{"compound": "FeCo2Ni3", "space_group": "P4mm", "system": "(110) surface, 3.5 Å film", "method": "DFT-r2SCAN", "vacuum work function [eV]": 4.68}
{"compound": "Cd2 Se2 Te1 Zn1(11-20) surface", "space_group": "P3m1", "system": "4.4 Å thick film", "method": "DFT-r2SCAN", "computed minimum direct band gap [eV]": 2.390}
{"compound": "Li2NbBiO6", "space_group": "R-3", "method": "SevenNet-l3i5 (machine-learned potential)", "heat of formation [eV per atom]": -1.82}
{"compound": "In4As2PSb", "space_group": "P-42m", "method": "PET-MAD-S 1.6 (machine-learned potential)", "heat of formation [eV per atom]": -0.31}
{"compound": "bcc Fe(0 0 1) surface", "space_group": "Im-3m", "system": "9.9 Å thick film", "observed": "Fe (Im-3m): mean surface energy = 1.95 J/m²", "method": "DFT (LDA)", "remark": "doubtful: it includes the strain energy of another functional's geometry", "surface formation energy [J/m²]": 3.40}
{"compound": "LiTi3S6 (lithium titanium sulfide)", "space_group": "P-3m1", "system": "Ti-site Pb (site 2 of 2), substituted fraction x = 1/9", "method": "PBE+D3(BJ)", "a-axis length [Å]": 3.427, "unit-cell parameter c [Å]": 17.15, "average distance from the dopant site to its 6 nearest neighbors [Å]": 2.674, "ΔV/V (per-atom volumes) [%]": 3.810}
{"compound": "MgSc", "space_group": "R-3m", "system": "neutral Mg interstitial, 32-atom cell, Sc-rich", "method": "DFT-PBE", "remark": "doubtful: it includes the strain energy of another functional's geometry", "formation energy E_f [eV]": 1.95}
{"compound": "ordered Ge0.875Sn0.125", "space_group": "Pmn21", "system": "neutral antisite Ge on the Sn sublattice, cell size N_atoms = 32", "observed": "Ge0.875Sn0.125 (alloy, Fd-3m): band gap = 0.46 eV (film, 295 K, photoluminescence peak)", "method": "PBE0", "remark": "doubtful", "computed largest energy gap near the Fermi level [eV]": 0.348, "computed energy gap between occupied and unoccupied states [eV]": 0.348}
{"compound": "ZrTe2", "space_group": "P-3m1", "system": "sheet, 4 layers", "method": "DFT (LDA)", "cleaving energy [J/m²]": 0.33}
{"compound": "La4 O2 S1 Se3", "space_group": "Pmc21", "method": "DFT-PBEsol", "D_calc [g/cm3]": 5.873, "mean nearest-neighbor separation [Å]": 2.587, "a-axis length [Å]": 4.105, "lattice constant b [Å]": 7.194, "unit-cell parameter c [Å]": 16.40, "average distance from S to its 3 nearest neighbors [Å]": 2.902}
{"compound": "Ge1 N4 Si2(0 1 0) surface", "space_group": "P21/m", "system": "5.9 Å thick film", "method": "PBE+D3(BJ)", "computed bandgap energy [eV]": 1.69}
{"compound": "B2 HfCo", "space_group": "Pm-3m", "observed": "a = 3.165 Å (primitive cubic, powder, mechanically alloyed)", "method": "DFT-PBEsol", "remark": "not the ground state", "a-axis length [Å]": 3.126, "D_calc [g/cm3]": 12.91, "mean nearest-neighbor separation [Å]": 2.707, "shortest interatomic distance [Å]": 2.707}